MgCd2Zn3S6 (Cm) by HSE06 hybrid DFT -> volume 22 A^3/atom
MgZn4Se2Te3 (R3m), +2% uniaxial strain along [1-100], other dimensions held by DFT (PBEsol) -> lowest zone-center optical phonon frequency (negative if imaginary) 26.92 cm^-1
Sn₂HfS₆ (#162) by rVV10 -> volume 24 A^3/atom
ordered TiGa₀.₅Al₁.₅ (#65) by r2SCAN meta-GGA -> formation energy per atom -0.5 eV/atom
1T-NbS₂ by MN12-SX -> calculated band-gap energy 0.0 eV [lab value: NbS2 (P63/mmc): band gap 0 eV (a metal, no gap)]
WV₄Zr (#216), lattice parameters set to TiV₄W values by r2SCAN meta-GGA -> total EPC strength λ 0.968, conduction-electron mean free path at room temperature 1.528 nm
Cd3Se2S (Cmc21) by r2SCAN meta-GGA -> theoretical density 5.276 g/cm3, mean nearest-neighbor separation 2.583 angstrom, a 12.85 angstrom, length of lattice vector b 7.411 angstrom, c lattice constant 6.971 angstrom, mean S–neighbor distance (4 nearest neighbors) 2.549 angstrom
ordered Hf₀.₅Ti₀.₅Nb₄ (#65), under biaxial strain of +1.5% in the (010) plane by HSE03 -> calculated band-gap energy 0.0 eV